First-principles data

formula & symmetry & case & functional & calculated bandgap energy [eV] & expt. \\
\hline
YNbO4 & Cmmm & at 7.5 GPa & DFT-PBE & 2.36 & YNbO4 (monoclinic fergusonite, C2/c) at ambient pressure: band gap = 4.55 eV (powder, UV-vis diffuse reflectance) \\